monoclinic Ba8 Mn8 O21 in Pm, monoclinic was studied in PBEsol+DMFT at 600 K with no U on the anions, where its DMFT absorption onset (α = 5 μm⁻¹) in the insulating state equals 1.5 eV, its optical absorption coefficient α at λ = 633 nm (DMFT) equals 9.2 per μm, its reflectivity at 633 nm (DMFT) equals 20 %, its paramagnetic band gap in the DMFT optical calculation equals 0.9 eV and its α_sol (200 nm film, DMFT) equals 60.7 %.

Within Boltzmann equation in r²SCAN+rVV10, monoclinic Cu2 Ge1 S1 Te2 in Cc, monoclinic (temperature: 300, grain: 20) (remark: without scattering by electrons) is found to have a directionally averaged lattice thermal conductivity κL at 300 K from the r2SCAN phonon BTE of 3.39 W m⁻¹ K⁻¹, a lattice contribution to the thermal conductivity along the least conducting axis at 300 K, calculated by solving the BTE with the r²SCAN functional of 2.52 W m⁻¹ K⁻¹, a ratio of maximum to minimum directional lattice thermal conductivity at 300 K from the Boltzmann transport equation with the r2SCAN functional of 1.66 and a direction-averaged lattice thermal conductivity κL for 20 nm grains at 300 K from dispersion-corrected r2SCAN of 1.2 W m⁻¹ K⁻¹.

Within r²SCAN, tetragonal Ge1 S4 Zn2 in I-42m, tetragonal is found to have a high-frequency dielectric constant ε∞ (r2SCAN) of 5.52.

AlVSe2O8 in P21/c was studied in r²SCAN+U+rVV10, where its elastic shear modulus equals 31 GPa and its Young's modulus (Y) equals 76 GPa.

Within r²SCAN+rVV10, a (100) slab of monoclinic Ga1 Ge2 Na6 in C2/m, monoclinic is found to have a surface formation energy of 0.19 J m-2.

tetragonal Ag1 I4 K5 in I4/mmm, tetragonal was studied in strained cells' stresses (r²SCAN+rVV10), where its P-wave modulus (AMSET input) equals 22 GPa.

monoclinic As3 Bi1 Cd2 Si2 in C2, monoclinic was studied in r²SCAN, where its a-axis lattice thermal conductivity at 300 K (r2SCAN, phonon BTE) equals 3.43 W m⁻¹ K⁻¹, its b-axis κl at T = 300 K obtained by solving the BTE with the r²SCAN functional equals 3.25 W m⁻¹ K⁻¹, its c-axis κ_lat at 300 K from first-principles Boltzmann transport (r²SCAN) equals 3.95 W m⁻¹ K⁻¹, its mean free path above which phonons carry half of the heat at 300 K (Boltzmann transport, r²SCAN) equals 153.7 nm, its r2SCAN-BTE orientationally averaged lattice thermal conductivity at 300 K in the isotopically pure limit equals 3.57 W m⁻¹ K⁻¹ and its four-phonon contribution to the total scattering rate of heat-carrying phonons at 300 K (BTE, r2SCAN) equals 14.3 %.

Within r²SCAN with independent particles and HSE06's gap, orthorhombic Al2 Ge1 O4 in Ama2, orthorhombic (gap: HSE06, wavelength: 589, thickness: 500) is found to have a spread in the absorption edge across light polarizations of 0.07 eV, an optical absorption coefficient α at 589 nm of 0.00 per μm, a theoretical maximum solar cell efficiency for a film 500 nm thick of 0.0 %, an electronic contribution to the relative permittivity at the independent-particle level of 3.06 and a V-number of 32.7.

Within r²SCAN+rVV10, the (22-3) surface of ZnSnAsP in Cc is found to have a surface formation energy of 0.92 J m-2.

Ge was studied in r²SCAN+rVV10, where its E_f equals 0.00 eV/atom.

perrierite-type Sr₄Ti₅Si₄O₂₂ in C2/m, monoclinic was studied in r²SCAN, where its V/N equals 12.2 Å^3/atom. In experiments on Sr4Ti5Si4O22 (C2/m), the volume is 12.09 Å³/atom (diffraction).

Within HSE06+D3, GaAlBi2 in R3m is found to have a density of 7.00 g/cc and an energy above the lowest-energy combination of other phases of 56 meV per atom.

Within an optimally tuned hybrid with spin-orbit coupling, hexagonal Ga4 Se3 Te1 in P6₃mc, hexagonal is found to have a computed bandgap of 1.59 eV.

orthorhombic B3 Nb2 in Cmcm, orthorhombic was studied in r²SCAN, where its E_f equals -0.82 eV/atom.

Within HSE06 with independent particles, hexagonal Al1 Ga3 Se4 in P6₃mc, hexagonal is found to have an independent-particle optical dielectric constant from the HSE06 band structure of 6.53 and an optical absorption coefficient at 193 nm (HSE06 bands) of 150.41 per μm.

Within r²SCAN, hexagonal C1 Ga1 Nb1 Sc1 in P-6m2, hexagonal is found to have a λep⟨(ħω)²⟩ with the r²SCAN functional of 354 meV² and a logarithmic average phonon frequency ω_log of 16.9 meV.

A (211) slab of cubic Ni1 Sc2 in Fd-3m, cubic (NSP calculation) was studied in r²SCAN+rVV10, where its surface formation energy equals 1.72 J m-2.

Zr5CuSn3 in P63/mcm was studied in r²SCAN, where its total magnetic moment per atom equals 0.00 μB per atom.

Within Boltzmann equation in r²SCAN, monoclinic Mn5 Pd1 S8 in C2/m, monoclinic (temperature: 300) (remark: without scattering by electrons or spins; metallic, and in good metals electrons carry most of the heat; the lattice part leaves out scattering by electrons, so may be too high) is found to have a mean phonon thermal conductivity at 300 K calculated with the r2SCAN functional of 5.86 W m⁻¹ K⁻¹, a lattice contribution to the thermal conductivity along the least conducting axis at 300 K, calculated by solving the BTE with the r²SCAN functional of 5.55 W m⁻¹ K⁻¹ and a ratio of maximum to minimum directional lattice thermal conductivity at 300 K from the Boltzmann transport equation with the r2SCAN functional of 1.15.

tetragonal Ge1 Nd1 Sc1 in I4/mmm, tetragonal was studied in r²SCAN, where its V/N equals 24.8 Å^3/atom.

MnP-type RuP was studied in r²SCAN, where its TD-DFT optical penetration depth δp at λ = 30.4 nm equals 23.4 nm, its TD-DFT optical penetration depth δp at λ = 58.4 nm equals 6.9 nm, its 30.4 nm reflectivity calculated with time-dependent DFT equals 0.87 % and its 58.4 nm reflectivity calculated with time-dependent DFT equals 34.2 %.

Se1 Zn1 was studied in HSE06, where its E_f equals -0.88 eV/atom. As measured, it has a formation enthalpy of -163 kJ/mol, or -0.845 eV/atom (stilleite).

Within r²SCAN+rVV10, a (010) slab of orthorhombic Cu3 Ga1 Te4 in Pmn2₁, orthorhombic is found to have a surface formation energy of 0.47 J m-2.

K2TeSe3 in P21/c was studied in Boltzmann equation in r²SCAN+rVV10, where its off-diagonal share of the lattice thermal conductivity at 300 K from r2SCAN Boltzmann transport equals 25.06 %, its ratio of maximum to minimum directional lattice thermal conductivity at 300 K from the Boltzmann transport equation with the r2SCAN functional equals 2.29, its lattice contribution to the thermal conductivity along the least conducting axis at 300 K, calculated by solving the BTE with the r²SCAN functional equals 0.36 W m⁻¹ K⁻¹, its average phonon linewidth-to-frequency ratio at 300 K from the Boltzmann transport equation with r2SCAN equals 4.53 % and its directionally averaged lattice thermal conductivity κL at 300 K from the r2SCAN phonon BTE equals 0.58 W m⁻¹ K⁻¹.

Within PBEsol, trigonal C3 Hf2 Zr1 in P-3m1, trigonal is found to have an electron-phonon resistivity at 300 K along the direction of highest conductivity of 14.44 micro-ohm cm, a resistivity anisotropy ρ_max/ρ_min of 1.01, a phonon-limited electrical resistivity at 77 K from the Ziman formula of 0.95 micro-ohm cm, a phonon-limited temperature coefficient of resistivity α (300 K) of 0.515 % per K, a Drude transport lifetime τtr at T = 300 K of 29.1 fs and a PBEsol plasma energy of 3.40 eV.

Within r²SCAN+rVV10, a (114) slab of tetragonal As4 Hg1 Mg1 Sn2 in I-4, tetragonal (remark: perhaps lowered by a distortion) is found to have a surface formation energy of 0.72 J m-2.

Within r²SCAN, a (10-11) slab of rhombohedral As1 Ga3 O7 in R3m, rhombohedral (remark: may be polar) is found to have a surface formation energy of 1.39 J m-2.

Within r²SCAN, tetragonal O2 Zr1 in P4₂/nmc, tetragonal is found to have a computed bandgap of 4.60 eV. When it is measured, the band gap is 5.8 eV (tetragonal).

Within perturbation theory (r²SCAN), monoclinic Cu1 Te2 Y1 in P2/m, monoclinic is found to have an ε∞ used in AMSET of 11.1.

rhombohedral P1 Se3 Yb1 in R-3, rhombohedral was studied in r²SCAN+rVV10, where its density equals 5.60 g/cc, its energy above the lowest-energy combination of other phases equals 30 meV per atom and its cohesive energy per atom equals 3.78 eV/atom.

Within r²SCAN, monoclinic Sc2 Si4 Ti3 in P2₁/c, monoclinic is found to have a V/N of 16.4 Å^3/atom.

Within r²SCAN, the (105) surface of PrMn2Si2 in I4/mmm is found to have a work function of 3.58 eV.